r2SCAN+D4 predicts that Cu at the Cd position (Cu_Cd) in Mg2CdZnTe4 (space group Amm2, #38) (1-in-4 replacement) has a ΔE_sub of 1.66 eV.
r2SCAN+D3(BJ) predicts that ordered Nb2Se0.25S0.75 (space group I4mm, #107) has a theoretical density of 7.297 g/cm³, a nearest-neighbor distance averaged over all atoms of 2.592 Å, an a of 4.724 Å, a unit-cell parameter c of 18.73 Å, an average distance between Se and its 5 nearest neighbours of 2.683 Å and an average distance between S and its 5 nearest neighbours of 2.553 Å.
HISS predicts that a (010)-oriented surface of Pb2CdS2Se (space group P1, #1) (thickness t = 8.4 Å) (remark: doubtful: it includes the strain energy of another functional's geometry) has a surface energy γ of 0.27 J/m^2.
DFT (PBEsol) predicts that Pb at the Ag position (Pb_Ag) in AgBi2O3F (space group P2_1/m, #11) (1-in-4 replacement) has a ΔE_sub of -0.14 eV.
HSE06 hybrid DFT predicts that In3Ga3AsP5 (space group Pm) has a transverse elastic wave velocity in the polycrystal of 2.716 km s⁻¹ and a Debye temperature (elastic) of 310.4 K.
optPBE-vdW predicts that a neutral Ti vacancy (site 1 of 2) in Ti5TaIr2 (space group P-4m2) (32-atom cell) has a DOS within ~0.4 eV of EF of 1.205 states/eV per atom.
HSE06 hybrid DFT predicts that a (11-20)-oriented surface of Hg2ZnSTe2 (space group P3m1, #156) (thickness t = 4.4 Å) has a calculated Eg^dir of 2.354 eV.
In the lab, bulk Sr2CdTeO6 (P21/c) shows a band gap of 3.8 eV (powder, diffuse reflectance). HSE06 hybrid DFT predicts that a (010)-oriented surface of Sr2CdTeO6 (space group C2/m, #12) (thickness t = 11.5 Å) has a calculated band gap of 2.96 eV.
HSE06 hybrid DFT gives a (110) film of Zr3Fe2Rh (about 9 Å thick ({110} on the underlying cubic axes), with Co for the outermost Fe) a calculated band gap of 0.00 eV.
DFT (PBEsol) gives Al at the B position (Al_B) (site 3 of 3) in BeB2C2 (space group Pmmn, #59) (1-in-16 replacement) (remark: doubtful: the cell isn't fully relaxed) a ΔE_sub of 3.76 eV.
PET-OMAD-S (machine-learned potential) predicts that the neutral H interstitial (H_i) in Pt4Pd4Bi (space group I4/mmm, #139) (27-atom supercell, elemental reference states) has a defect formation energy of 0.02 eV.
HSE06 hybrid DFT predicts that ordered CdSe0.75Te0.25 (space group R3m, #160) has a calculated Eg^dir of 0.901 eV.
HSE06+D3(BJ) predicts that CuBi4Te7 (space group P-3m1, #164) has a DOS within ~0.4 eV of EF of 0.359 states/eV per atom.
HISS gives a (110)-oriented surface of Cu3AsTe4 (space group Pmn2_1, #31) (thickness t = 10.9 Å) a WF of 5.78 eV.
mBEEF predicts that a (010)-oriented surface of La3In2 (space group Immm, #71) (thickness t = 7.4 Å) (remark: doubtful: it includes the strain energy of another functional's geometry) has a surface energy γ of 0.90 J/m^2.
r2SCAN+D3(BJ)-ATM+SOC gives a neutral Ge monovacancy (V_Ge) (next to 2 C) in Ge3C2 (space group Imm2, #44) (periodic cell with 30 atoms) a DOS within ~0.4 eV of EF of 0.140 states/eV per atom.
PET-MAD-S 1.6 (machine-learned potential) predicts that Ti9Zn3CN2 (space group P-3m1, #164) has a transverse elastic wave velocity in the polycrystal of 3.194 km s⁻¹ and a Debye temperature (elastic) of 445.4 K.
WC predicts that MgPtIn (space group F-43m) has a DOS within ~0.4 eV of EF of 0.432 states/eV per atom.
r2SCAN+SOC predicts that the neutral H interstitial (H_i) in Hf9In2Al (space group P4/mmm, #123) (periodic cell with 24 atoms) has a DOS within ~0.4 eV of EF of 0.745 states/eV per atom.
DFT (PBEsol) gives Sn at the Al position (Sn_Al) (6-fold site) in Y3Ag2Al7 (space group C2/m, #12) (1-in-21 replacement) a ΔE_sub of 0.23 eV.
DFT (PBEsol) gives a (010)-oriented surface of Mg5Rh6Te (space group Cmmm, #65) (thickness t = 19.7 Å) a DOS within ~0.2 eV of EF of 0.380 states/eV per atom.
HSE06 hybrid DFT gives a (100)-oriented surface of CsNaZnS2 (space group C2/c, #15) (thickness t = 10.0 Å) a CBM depth below vacuum of 2.70 eV.
HSE06 hybrid DFT gives the (10-10) surface of Fe7GaAl4 (space group P-3m1) (7.0 Å film) (remark: doubtful: the cells may differ in a second way, such as a distortion that only some of them made, so their differences needn't come from the stated change) a WF of 4.29 eV.
r2SCAN+D3(BJ) gives a neutral Sb monovacancy (V_Sb) (site 1 of 3) in SbS (space group P-3m1, #164) (36-atom supercell, Sb-rich conditions) a defect formation energy of 1.03 eV.
DFT (PBEsol) gives ordered Cd0.5Zn0.5O (space group C2/m, #12) a G_Hill of 50.80 GPa, a Young's modulus (Voigt–Reuss–Hill average) of 138.1 GPa, a Poisson's ratio (Hill) of 0.359, a longitudinal sound velocity vl (polycrystalline) of 5.487 km s⁻¹, a transverse elastic wave velocity in the polycrystal of 2.572 km s⁻¹ and a Debye temperature (elastic) of 383.7 K.
HSEsol gives a (110)-oriented surface of Sr4Cu2Al3 (space group C2/m, #12) (thickness t = 15.5 Å) a calculated band gap of 0.00 eV.
DFT (PBEsol) predicts that a neutral O monovacancy (V_O) (site 2 of 6) in ordered Zr0.75Hf0.25O2 (space group Pmm2, #25) (24-atom supercell, elemental reference states) has a defect formation energy of 6.03 eV.
MACE-MPA-0 (machine-learned potential) predicts that a (101)-oriented surface of MgCoB (space group P4/nmm, #129) (thickness t = 11.9 Å) has a surface energy γ of 1.72 J/m^2.
HISS+SOC predicts that a (11-20)-oriented surface of CsZnAs (space group P-6m2, #187) (thickness t = 4.2 Å) has a CBM depth below vacuum of 1.36 eV.
HSE06 hybrid DFT predicts that a (010)-oriented surface of ordered Mg0.5Hg0.5Se (space group Cm, #8) (thickness t = 10.7 Å) has a surface energy γ of 0.31 J/m^2.
rMS-RPBEl predicts that Pd at the Ag position (Pd_Ag) in W4Ag (space group I4/m, #87) (1-in-5 replacement) (remark: doubtful: it includes the strain energy of another functional's geometry) has a ΔE_sub of -1.18 eV.
rev-vdW-DF2 predicts that a (10-10) film of Cs2CaCdI6 (~7 Å thick) has a CBM depth below vacuum of 2.89 eV.